[r²SCAN] ordered Ta0.4Nb0.6P [C2/m]: density of states within about 0.2 eV of the Fermi energy = 0.631 states/eV per atom
[SCAN] Ti3MoSi4 [Pm]: density of states within about 0.2 eV of the Fermi energy = 0.546 states/eV per atom
[RPBE] PVO3 [P4mm], at 5 GPa: density of states within about 0.2 eV of the Fermi energy = 0.376 states/eV per atom, spin polarisation of the electronic states near the Fermi level = 52.59 %, maximum atom-resolved spin moment = 0.789 μB
[PBE] B1 InN: density of states within about 0.2 eV of the Fermi energy = 0.014 states/eV per atom, shear modulus (VRH average) = 95.98 GPa, VRH-averaged elastic modulus E = 240.3 GPa, relative energy vs. the wurtzite polymorph = 221.2 meV atom⁻¹, Poisson's ratio from the Hill-averaged bulk and shear moduli = 0.252, vL (polycrystal) = 5.921 km s⁻¹
[PBEsol] Cu2Ni3Co3 [Pmm2], +2% isotropic strain within the (100) plane: density of states within about 0.2 eV of the Fermi energy = 1.118 states/eV per atom, spin polarisation of the electronic states near the Fermi level = -68.47 %, maximum atom-resolved spin moment = 1.681 μB, avg. in-plane stress (+ = tension) = 7.660 GPa
[PBEsol] NbFeCa2O6 [P4/mmm]: density of states within about 0.2 eV of the Fermi energy = 0.291 states/eV per atom, spin polarisation of the electronic states near the Fermi level = -56.14 %
[PBE] SbVO4 [I-4m2] (remark: not the ground state): density of states within about 0.2 eV of the Fermi energy = 0.309 states/eV per atom, spin polarisation of the electronic states near the Fermi level = 68.93 %, maximum atom-resolved spin moment = 1.921 μB
[r²SCAN] Bi4CuSnTe8, two-dimensional crystal: density of states within about 0.2 eV of the Fermi energy = 0.309 states/eV per atom
[LDA] Nb4CN3 [Pm], -0.5% biaxial strain in the (100) plane: density of states within about 0.2 eV of the Fermi energy = 0.457 states/eV per atom
[SCAN] ordered TiSi0.5Ge0.5 [Pmmm], +2% isotropic strain within the (001) plane: density of states within about 0.2 eV of the Fermi energy = 0.519 states/eV per atom
[PBE] L12 Pt3Pd: density of states within about 0.2 eV of the Fermi energy = 1.879 states/eV per atom
[r²SCAN] CuRh4Ta2Ti3 [P4mm]: density of states within about 0.2 eV of the Fermi energy = 0.957 states/eV per atom
[r²SCAN] AlInTa4C2 [P-6m2]: density of states within about 0.2 eV of the Fermi energy = 0.375 states/eV per atom
[PBEsol] CoNi [R-3m]: density of states within about 0.2 eV of the Fermi energy = 1.086 states/eV per atom, average band velocity magnitude at EF = 3.447 10⁵ m/s, spin polarisation of the electronic states near the Fermi level = -70.92 %, maximum atom-resolved spin moment = 1.618 μB, structural energy difference relative to the P2/m form = 4.31 meV atom⁻¹ [lab value: CoNi (alloy, Fm-3m): ordered moment 1.8 μB (for Co, neutron diffuse scattering)]
[PBE] Ni2Co2GeSi3 [Pm]: density of states within about 0.2 eV of the Fermi energy = 0.336 states/eV per atom
[PBE] BaSrHgAs2 [P3m1], +4.5% uniaxial strain along [1-100] (remark: doubtful): density of states within about 0.2 eV of the Fermi energy = 0.122 states/eV per atom